Calculated properties

| compound | space group | system | functional | calculated band gap E_g [eV] | expt. |
|---|---|---|---|---|---|
| Ag4Zn2InGa | Cmmm | +1.5% uniaxial strain along [001], other dimensions held | r2SCAN | 0.0 | - |
| rock-salt SrTe | - | - | LDA | 1.7 | smallest direct gap 3.6 eV (optical spectroscopy) |
| tetragonal ordered Sr0.5Ca0.5O | P4/mmm, tetragonal | - | LDA | 3.1 | - |
| tetragonal LiCa2NTe | P4/mmm, tetragonal | - | PBEsol | 0.3 | - |
| orthorhombic Cs2PdSe2 | Immm, orthorhombic | - | HSE06 | 1.9 | - |
| Rb2NaLiS2 | P-4m2 | - | GW (G0W0@HSE06) | 4.8 | - |
| rhombohedral ordered Si0.2Ge0.8 | R3m, rhombohedral | - | r2SCAN | 0.7 | Si0.2Ge0.8 (diamond, random alloy, Fd-3m): band gap 0.85 eV (300 K) |
| monoclinic AgZnSO4F | C2/c, monoclinic | - | evGW@r2SCAN | 6.4 | - |
| cubic MgAgPtZn | F-43m, cubic | - | rMS-RPBEl | 0.0 | - |
| KLiBe2As2 | P-3m1 | - | MS0 | 1.8 | - |
| wurtzite MgTe | - | (0001) plane strained biaxially by -1.5% | PBEsol | 2.4 | unstrained MgTe (β, wurtzite, P63mc): band gap 3.49 eV (direct) |
| hexagonal LuAuGe | P6_3mc, hexagonal | uniaxial strain ∥ [1-100]: +2%, transverse dimensions constant | optB88-vdW | 0.0 | - |
| monoclinic Lu2BiSbO8 | C2, monoclinic | - | HISS | 3.4 | - |
| tetragonal HfTiNbN3 | I4mm, tetragonal | - | LAK | 0.0 | - |
| SnGe5 | P63mc | - | HSE06 | 0.0 | - |
| tetragonal ZrO2 | P4_2/nmc, tetragonal | - | LDA | 3.9 | band gap 5.8 eV (tetragonal) |